Formula, Space group, Case, Theory, Remark, Result, lab value
orthorhombic perovskite KNbO3, -, Pm starting geometry, GGA-PBE, -, volume 13.4 Å³ per atom, volume = 12.94 Å³/atom (diffraction)
LiScS2, R-3m, biaxially strained by -1% in the (0001) plane, GGA-PBEsol, without LO-TO splitting, ω_max(Γ) 372 1/cm, -
LuIn3, Pm-3m, biaxially strained by -3.6% in the (001) plane, r²SCAN, -, "near-Fermi-level density of states (DOS, window half-width ≈ 0.2 eV) 0.423 states/eV per atom; strain energy 25.59 meV atom⁻¹; mean in-plane normal stress in the tension-positive convention -5.033 GPa", -
SrBaZr2O6, I-42m, -, MACE-MPA-0 (machine-learned potential), -, volume 14.9 Å³ per atom, -